DFT results

crystal, space group, system, method, remark, result, experiment
gamma-zirconium monohydride, -, at 12 GPa, PET-OMat-S (machine-learned potential), without LO-TO splitting, top zone-centre optical mode 1448 cm^-1, -
ordered Ba0.5Sr0.5TiO3, #38, +1% biaxial strain in the (001) plane, PBEsol, -, calculated lowest direct band-gap energy E_dir 2.217 eV, "Ba0.5Sr0.5TiO3 (alloy, Pm-3m): smallest direct gap 3.96 eV (film, optical transmittance)"
FeRuBi2O6, #146, -, PBE, -, mean atomic volume 13 Å³/atom, -
TaScBa2O6, #25, -, MACE-MPA-0 (machine-learned potential), -, minimum optical phonon frequency ω_min at the Γ point (imaginary modes negative) -91.12 cm^-1, -
CoFeB2, #31, +1% biaxial strain in the (001) plane, PBEsol, -, mean atomic volume 8 Å³/atom, -
TiSi2O6, #21, -, PBE, -, calculated energy band gap 4.3 eV, -
SnAgNi2, #225, -1.5% uniaxial strain along [111], PBEsol, -, mean atomic volume 14 Å³/atom, -
NbO2, I41/amd, -1% biaxial strain in the (001) plane, SevenNet-l3i5 (machine-learned potential), -, mean atomic volume 12 Å³/atom, unstrained NbO2 (I41/a): volume 11.68 Å³/atom (diffraction)